DFT results

Calculations on 3R-MoTe2 with HSE06@PBE yield a calculated band gap of 1.18 eV. When MoTe2 (2H, P63/mmc) is measured, the band gap is 1.0 eV (indirect, bulk).
Calculations on a (10-10)-oriented AgCu2 surface (space group P-3m1) (film thickness 4.7 Å) with LDA yield a calculated band gap of 0.00 eV.
With PBE0@PBE, we obtain for a (010)-oriented AlGaIn4N6 surface (space group Cm) (film thickness 10.2 Å) a calculated band gap of 2.34 eV.
With r²SCAN+D3(BJ), we obtain for AgBaBi (space group P63/mmc) a calculated band gap of 0.00 eV.
With PW91, we obtain for a (110) film of BaS (about 11 Å thick) a calculated band gap of 1.64 eV.
Calculations on a (11-20)-oriented ordered Hf0.5Zr0.5 surface (space group P-6m2) (film thickness 6.3 Å) with WC yield a calculated band gap of 0.00 eV.
Calculations on GeSi3C3Sn (space group Cm) with PBE yield a calculated band gap of 0.00 eV.
With LDA, we obtain for a (010)-oriented HfO4Si surface (space group Cmmm) (film thickness 12.9 Å) a calculated band gap of 1.49 eV. In the lab, bulk HfO4Si (amorphous) shows a band gap of 6.0 eV.
With HSE06@PBE, we obtain for a (010)-oriented O5Ta2 surface (space group Cmmm) (film thickness 13.1 Å) a calculated band gap of 2.80 eV. Experimentally, bulk O5Ta2 (phase not stated) has a band gap of 3.9 eV.
With HSE06@PBE, we obtain for monoclinic BLaO3 a calculated band gap of 7.05 eV.
Calculations on a (100)-oriented ordered Ge0.5Si0.5O2 surface (space group Cmmm) (film thickness 9.2 Å) with PBEsol+D3(BJ) yield a calculated band gap of 2.13 eV.
With r2SCAN, we obtain for INaO3 (space group P213) a calculated band gap of 4.16 eV.
Calculations on the (0001) surface of MnCo2 (space group P-3m1) (11.9 Å film) with PBEsol (remark: doubtful) yield a calculated band gap of 0.00 eV.
With PBE, we obtain for a (110)-oriented Ag2Al3Ni surface (space group P4/mmm) (film thickness 4.2 Å) a calculated band gap of 0.00 eV.
With HSE06@PBE, we obtain for a (010)-oriented CdCl4Na2 surface (space group Pbam) (film thickness 17.7 Å) a calculated band gap of 5.21 eV.
Calculations on Sc5AlN6 (space group C2/m) with PW91 yield a calculated band gap of 0.26 eV.
With PBE, we obtain for HfPtS2Se2 (space group Imm2) a calculated band gap of 0.39 eV.
Calculations on a (110)-oriented HfPtSi surface (space group Pnma) (film thickness 5.0 Å) with PBE yield a calculated band gap of 0.00 eV.
Calculations on a two-dimensional crystal of GeS2Se2Sn (space group Pm) (3L) with PBE+D3(BJ) (remark: doubtful: the gap is so narrow that the bands may be crossed or inverted) yield a calculated band gap of 0.09 eV.
Calculations on Cu4Pt (space group Immm) with LDA yield a calculated band gap of 0.00 eV.
With PBE+D3(BJ), we obtain for a sheet of Bi4Sb2Te9 (space group C2/m) (1 layer) a calculated band gap of 0.85 eV.
Calculations on CdDyLaZn (space group F-43m) with LDA yield a calculated band gap of 0.00 eV.
With r2SCAN, we obtain for Cd2HgSSe2 (space group Imm2) a calculated band gap of 0.58 eV.
With HSEsol, we obtain for O2Sn (space group P42/nmc) a calculated band gap of 2.10 eV. When O2Sn (tetragonal, P42/mnm) is measured, the band gap is 3.6 eV.
With PBE, we obtain for a (001)-oriented Ag2Mg surface (space group Immm) (film thickness 17.7 Å) a calculated band gap of 0.00 eV.
Calculations on a (11-20)-oriented GeSi2 surface (space group P-3m1) (d_slab = 7.8 Å, hydrogen termination) with PBEsol yield a calculated band gap of 1.10 eV.
Calculations on Cd2ClP3 (space group C2/c) with PBE yield a calculated band gap of 1.14 eV. Measurements on it find a band gap of 1.87 eV (powder).
With HSE06@PBE, we obtain for a two-dimensional crystal of BiSbSe2Te (space group R3m) (1-layer slab) a calculated band gap of 1.38 eV. As measured, bulk BiSbSe2Te (tetradymite solid solution, R-3m) has a band gap of 0.3 eV (77 K, scanning tunneling spectroscopy).
With HSE06@PBE, we obtain for AlAs2GaInSb (space group C2) a calculated band gap of 0.86 eV.
With PBE, we obtain for a (110)-oriented ordered Sn0.5Ge0.5 surface (space group F-43m) (d_slab = 4.4 Å, hydrogen termination) a calculated band gap of 1.42 eV.
Calculations on Cd2As3I (space group C2/c) with PBEsol yield a calculated band gap of 0.75 eV.
Calculations on a (111) film of NiAs2 (about 10 Å thick, with Sb for the outermost As) with PBE yield a calculated band gap of 0.00 eV.